Simulation summary

Calculations on B2TaNbO8 (I-4m2) with LDA yield an energy of formation of -3.10 eV per atom.
With PBE, we obtain for TaNiAl2 (I4/mmm) an energy of formation of -0.06 eV per atom.
Calculations on Ba2 La1 Na1 O12 Ti4 (P4/mmm, no. 123) with r2SCAN (remark: doubtful: it includes the strain energy of another functional's geometry) yield an energy of formation of -3.35 eV per atom.
With r2SCAN, we obtain for Ca1 Mn2 O4 (I4_1/a, no. 88) (remark: not the ground state) an energy of formation of -2.46 eV per atom.
Calculations on C5 Si4 Ta1 (R3m, no. 160) with LDA (remark: doubtful: it includes the strain energy of another functional's geometry) yield an energy of formation of -0.08 eV per atom.
With PBE+D3, we obtain for Al1 Ga1 In2 O6 (P-6m2, no. 187) (remark: doubtful: it includes the strain energy of another functional's geometry) an energy of formation of -2.02 eV per atom.
Calculations on Pb1 S1 Se1 Zn1 (P3m1, no. 156) with r2SCAN yield an energy of formation of -0.60 eV per atom.
With PBE+U, we obtain for Rb2V4O7 (P-31m) an energy of formation of -2.29 eV per atom.
With PBE+U, we obtain for CsRb2Fe2F9 (P63/mmc) an energy of formation of -2.88 eV per atom.
With revTPSS, we obtain for Mo1 O6 W1 (P4/mmm, no. 123) (remark: doubtful: it includes the strain energy of another functional's geometry) an energy of formation of -1.84 eV per atom.
Calculations on Pt6Ge2Si (P-6) with r2SCAN (remark: doubtful: it includes the strain energy of another functional's geometry) yield an energy of formation of -0.45 eV per atom.
Calculations on Ge1 Hf2 O8 Zr1 (Amm2, no. 38) with PBE yield an energy of formation of -2.91 eV per atom.
With MACE-MPA-0 (machine-learned potential), we obtain for B2 Co3 Hf1 (P6/mmm, no. 191) an energy of formation of -0.60 eV per atom.
With PBE, we obtain for cubic perovskite RbPbI3 an energy of formation of -1.13 eV per atom.
Calculations on Ge1 Si1 (Cm, no. 8) with PET-OMAD-S (machine-learned potential) yield an energy of formation of 0.01 eV per atom.
Calculations on O6 Sr2 Ti1 Zr1 (Pmm2, no. 25) with SevenNet-l3i5 (machine-learned potential) yield an energy of formation of -3.15 eV per atom.
Calculations on 2H-CuAlO2 (P6_3/mmc, no. 194) with MS2 (remark: doubtful: it includes the strain energy of another functional's geometry) yield an energy of formation of -2.07 eV per atom.
Calculations on Sc2Sb2SeTe5 (Cm) with PET-MAD-S 1.6 (machine-learned potential) (remark: doubtful: it includes the strain energy of another functional's geometry) yield an energy of formation of -0.66 eV per atom.
Calculations on In3 N4 Ti1 (Pm-3m, no. 221) with SevenNet-l3i5 (machine-learned potential) yield an energy of formation of -0.02 eV per atom.
Calculations on V6As3P (Cmc21) with PBE yield an energy of formation of -0.50 eV per atom.
Calculations on In2 Li1 Na1 Te2 (P-3m1, no. 164) with PET-OMat-S (machine-learned potential) yield an energy of formation of -0.39 eV per atom.
With PBE, we obtain for CdZnTe2 (R-3m) an energy of formation of -0.21 eV per atom.
With MACE-MPA-0 (machine-learned potential), we obtain for Al6 La1 (Pm-3m, no. 221) an energy of formation of 0.60 eV per atom.
With optB86b-vdW, we obtain for rhombohedral LaFeO3 (R-3c, no. 167) (FM spin arrangement) an energy of formation of -2.65 eV per atom. As measured, LaFeO3 (Pnma) has a formation enthalpy of -1351 kJ/mol (compiled experimental thermochemistry).
Calculations on C1 Sn2 Te6 (C222, no. 21) with SCAN (remark: doubtful: it includes the strain energy of another functional's geometry) yield an energy of formation of 0.50 eV per atom.
With PBE, we obtain for Ag6 As1 N1 (P-6m2, no. 187) (remark: doubtful: it includes the strain energy of another functional's geometry) an energy of formation of 0.58 eV per atom.
Calculations on Ba8 Bi4 F1 N1 (C2/m, no. 12) with PET-MAD-S 1.6 (machine-learned potential) yield an energy of formation of -1.50 eV per atom.
With rSCAN, we obtain for Ge1 O8 Si2 Sn1 (Pmmm, no. 47) an energy of formation of -2.24 eV per atom.
Calculations on Hf1 N3 Ti2 (P-3m1, no. 164) with r2SCAN yield an energy of formation of -1.96 eV per atom.
Calculations on B1 Ga1 N1 P1 (P3m1, no. 156) with PBEsol yield an energy of formation of -0.48 eV per atom.
With PBEsol, we obtain for Ag1 O2 Sc1 (P3m1, no. 156) an energy of formation of -1.95 eV per atom.
Calculations on Hg1 Li1 O4 P1 (Pnma, no. 62) with PBEsol yield an energy of formation of -1.82 eV per atom.